Within PBE+D3(BJ), a two-dimensional structure of Al<sub>3</sub>GaIn<sub>2</sub>Se<sub>6</sub> (remark: doubtful) is found to have an ionization energy of 5.46 eV. Within PBEsol, Al<sub>3</sub>As<sub>4</sub>Ga (space group No. 215) is found to have a volume per atom of 23.0 Å³ per atom. Within PBE, a (10-11)-oriented film of Ni<sub>3</sub>S<sub>2</sub> (about 8 Å thick, with Cr for the outermost Ni) is found to have a D(E) averaged from about 0.2 eV below to about 0.2 eV above E<sub>F</sub> of 0.588 states/eV per atom, a spin polarisation of the electronic states near the Fermi level of 10.73 % and a maximum site-projected spin moment of 3.170 μB. A (101) slab of Ga<sub>2</sub>S<sub>4</sub>Zn (space group No. 121) (18.6 Å film) was studied in PBE+D3(BJ), where its electron affinity χ equals 4.02 eV. A (100) slab of HfIrSi<sub>2</sub> (space group No. 31) (8.1 Å film) was studied in PBEsol, where its D(E) averaged from about 0.2 eV below to about 0.2 eV above E<sub>F</sub> equals 0.445 states/eV per atom. A sheet of YNbSe4 (space group P2/m) (3 layers) was studied in vdW-DF, where its work function equals 5.85 eV. zinc-blende CdTe (space group F-43m) was studied in HSE06, where its calculated bandgap equals 1.60 eV. When it is measured, the band gap is 1.44 eV (β, 300 K). A neutral N monovacancy (V<sub>N</sub>) in WC-type NW (36-atom cell, W-rich) was studied in PBEsol, where its E<sub>f</sub> equals -0.57 eV. Within PBEsol, a neutral In monovacancy (V<sub>In</sub>) in Au<sub>2</sub>Ga<sub>2</sub>In (space group No. 194) (30-atom cell) is found to have a D(E) averaged from about 0.4 eV below to about 0.4 eV above E<sub>F</sub> of 0.357 states/eV per atom. Within HSE06@PBE, a (100) slab of CaH<sub>4</sub>Mg (space group No. 11) (11.5 Å film) is found to have an electron affinity χ of 2.71 eV. Within LDA, a neutral As monovacancy (V<sub>As</sub>) (site 1 of 6) in AlAs<sub>6</sub>Ga<sub>4</sub>In (space group No. 156) (36-atom cell, from the pure elements) (remark: doubtful: it includes the strain energy of another functional's geometry) is found to have an E<sub>f</sub> of 3.46 eV. Within LDA, F<sub>5</sub>MgV (space group No. 15) is found to have a maximum site-projected spin moment of 1.713 μB. Within PBEsol, MoO3 (space group Pnna) is found to have a cell length a of 5.570 Å, a unit-cell edge length b of 7.223 Å and a c of 5.463 Å. CdO<sub>4</sub>Sn<sub>2</sub>Zn (space group No. 123) was studied in PBEsol, where its D<sub>calc</sub> equals 7.205 g/cc, its mean nearest-neighbor separation equals 2.376 Å, its cell length a equals 4.820 Å, its c equals 4.753 Å and its average bond length from Sn to its 6 closest atoms equals 2.399 Å. A (110) slab of CO<sub>4</sub>Si (space group No. 20) (13.3 Å film) was studied in PBEsol, where its electron affinity χ equals 5.72 eV. A neutral Zr monovacancy (V<sub>Zr</sub>) in C<sub>2</sub>HfZr (space group No. 166) (28-atom cell) was studied in PBEsol, where its average displacement of first-nearest-neighbor atoms away from the defect site equals 0.104 Å and its maximum host-atom displacement equals 0.104 Å. Bi substituting for Mo in TiMoN (space group I41md) (25% Bi) was studied in PBEsol, where its D(E) averaged from about 0.4 eV below to about 0.4 eV above E<sub>F</sub> equals 0.672 states/eV per atom. AsIn<sub>3</sub>PSb (space group No. 44) was studied in PBE, where its G<sub>H</sub> equals 24.01 GPa, its Hill-averaged Young's modulus equals 61.48 GPa, its Hill-averaged Poisson ratio equals 0.280, its Vickers hardness H<sub>V</sub> from an empirical formula equals 3.625 GPa, its polycrystalline longitudinal elastic wave velocity v<sub>l</sub> equals 3.905 km s⁻¹ and its v<sub>t</sub> (polycrystal) equals 2.157 km s⁻¹. Neutral interstitial H (H<sub>i</sub>) in beta-N<sub>4</sub>Si<sub>3</sub> (28-atom cell) was studied in PBEsol, where its calculated maximum gap around the Fermi energy equals 3.936 eV and its calculated energy gap between occupied and unoccupied states equals 0.000 eV. As measured, undoped N4Si3 (amorphous) has a band gap of 5.0 eV (298 K). A (11-20) slab of GaInN<sub>2</sub> (space group No. 156) (10.1 Å film) was studied in r2SCAN+rVV10, where its calculated direct band gap equals 1.010 eV. In experiments on In0.5Ga0.5N (alloy, wurtzite, P63mc), the band gap is 1.75 eV (film, 295 K, optical absorption). Within PBEsol, Ca<sub>2</sub>O<sub>4</sub>Sn (space group No. 55) is found to have a calculated bandgap of 2.83 eV. As measured, Ca2O4Sn (Pbam) has a band gap of 5.05 eV. A (001) slab of FeB-type BMn (space group No. 62) (8.2 Å film) was studied in LDA, where its D(E) averaged from about 0.2 eV below to about 0.2 eV above E<sub>F</sub> equals 0.749 states/eV per atom, its spin polarisation of the electronic states near the Fermi level equals 31.57 % and its maximum site-projected spin moment equals 2.377 μB. Al<sub>5</sub>GaN<sub>6</sub> (space group No. 8) was studied in HSE06@PBE, where its calculated maximum gap around the Fermi energy equals 4.884 eV and its calculated energy gap between occupied and unoccupied states equals 4.884 eV. A (100) slab of FeHSe<sub>2</sub> (space group No. 62) (11.9 Å film) was studied in PBE (remark: doubtful: it includes the strain energy of another functional's geometry), where its surface energy γ equals 0.36 J m⁻². A (001) slab of B27 SiTi (12.4 Å film) was studied in BLYP, where its work function equals 3.42 eV. A (110) slab of rocksalt BiY (space group No. 225) (8.8 Å film) was studied in r2SCAN, where its work function equals 3.80 eV. B<sub>2</sub>C<sub>2</sub>Ir<sub>6</sub>LuY (space group No. 187) was studied in SevenNet-l3i5 (machine-learned potential) (remark: doubtful: the cell and its end members may not have kept one structure), where its mixing enthalpy with respect to P6/mmm LuYIr<sub>6</sub>B<sub>4</sub> and P6/mmm LuYIr<sub>6</sub>C<sub>4</sub> equals -0.122 meV atom⁻¹. Within MEAM (force field), a (110) slab of Al<sub>2</sub>CoNi (space group No. 123) (8.0 Å film) is found to have a surface energy γ of 1.50 J m⁻². Within PBE, a neutral Sb-on-In antisite (site 4 of 4) in In4GaAlSb6 (space group Pm) (24-atom cell, from the pure elements) (remark: doubtful) is found to have an E<sub>f</sub> of 1.14 eV. A (110) slab of CoHf<sub>2</sub>Mn (space group No. 123) (6.6 Å film) was studied in PBEsol (remark: doubtful), where its mean nearest-neighbor separation equals 2.620 Å, its z<sub>max</sub> − z<sub>min</sub> of the slab's atomic positions equals 4.403 Å and its shortest interatomic distance d<sub>min</sub> equals 2.547 Å. A (111) slab of Cl<sub>6</sub>Rb<sub>2</sub>Sb (space group No. 225) (5.8 Å film) was studied in PBEsol, where its calculated bandgap equals 0.00 eV. Si substituting for N (next to 4 In and 2 Sc) in Sc2InN3 (space group I4/mmm) (1 in 15) was studied in PW91, where its maximum site-projected spin moment equals 0.212 μB.